Computed values

- ZnBe3O4 in I-42m, no. 121: hybrid DFT (HSE06) theoretical band gap 6.33 eV
- SnCu3 in I4/mmm, no. 139: DFT (LDA) (remark: doubtful) mean Fermi velocity 9.716 10⁵ m/s
- Al2Ga3N5 in Imm2, no. 44: DFT (r2SCAN) density 5.035 g/cm³, mean distance to the nearest neighbour 1.909 Å, lattice constant a 3.144 Å, lattice constant b 15.72 Å, lattice constant c 4.445 Å, mean distance from the N site to its 4 nearest neighbours 1.926 Å
- Hg2Li2RbCsTe4 in Cmm2, no. 35: DFT (r2SCAN) formation energy -0.89 eV/atom
- BaSrAuBi in F-43m: DFT (r2SCAN) lowest optical phonon at the zone centre (negative if imaginary) 36.41 cm⁻¹
- Ga2CoRh3 in P-3m1, no. 164: DFT (PBEsol) bulk modulus 223 GPa
- TiSeTe in P3m1: PBEsol+SOC density of states within about 0.2 eV of the Fermi level 0.444 states/eV per atom
- Hg6SSe5 in P3m1, no. 156, on the lattice of Cd6SSe5: DFT (r2SCAN) theoretical band gap 0.00 eV
- BiTeF in P63mc, no. 186, +2% biaxial strain in the (0001) plane, other dimensions held: hybrid DFT (HSE06) (remark: without LO-TO splitting) highest zone-center phonon 210 cm-1
- BaMnGe in P4/nmm, at 4 GPa: DFT (PBEsol) (remark: without LO-TO splitting) highest zone-center phonon 276 cm-1
- HfS3 in P21/m, no. 11, +4.5% uniaxial strain along [010]: DFT (LDA) volume 19.6 Å³/atom
- face-centered cubic Ru: GFN1-xTB (tight binding) volume 14.0 Å³/atom [experiment: Ru (P63/mmc): volume = 13.57 Å³/atom (diffraction)]
- Os3Ti2P2 in R3m, no. 160: r2SCAN0+SOC volume 14.2 Å³/atom
- ZnPd5As in P4/mmm: PBEsol+SOC (remark: doubtful: it includes the strain energy of another functional's geometry) formation energy -0.40 eV/atom
- Zn3NiMg2 in R-3m, no. 166: DFT (PBEsol) lowest optical phonon at the zone centre (negative if imaginary) 92.27 cm⁻¹
- Bi2MgF8 in C2/m, no. 12: PET-MAD-S 1.6+D3(BJ) (machine-learned potential) bulk modulus 76 GPa
- Al4YZn in P-3m1, no. 164: hybrid DFT (HSE06) density of states within about 0.4 eV of the Fermi level 0.399 states/eV per atom
- PbGaIO6 in P312, no. 149, +1% biaxial strain in the (0001) plane: DFT (PBEsol) static dielectric constant 17.9
- PbCdSn2S4 in C2/m: DFT (LDA) (remark: doubtful: the gap is so narrow that the bands may be inverted) hole mass (harmonic mean over directions) 0.199 m_e
- LuYLi6As4 in C2/m, no. 12: PET-MAD-S 1.6+D3(BJ) (machine-learned potential) bulk modulus 59 GPa
- BaMgIn2 in Fm-3m: SevenNet-0 (machine-learned potential) elastic constant C11 38.30 GPa, elastic constant C12 28.87 GPa, elastic constant C44 -4.06 GPa
- TaLi3SSe3 in R3m, no. 160: MACE-MPA-0+D3(BJ) (machine-learned potential) elastic constant C44 12.06 GPa, Poisson's ratio (Hill average) 0.273, longitudinal speed of sound in a polycrystal 2.555 km/s, transverse speed of sound in a polycrystal 1.427 km/s, elastic Debye temperature 155.0 K
- GaSb, +3% biaxial strain in the (110) plane: DFT (r2SCAN) volume 30.2 Å³/atom
- V3Te2 in I4/mmm, no. 139: r2SCAN+D3(BJ) bulk modulus 67 GPa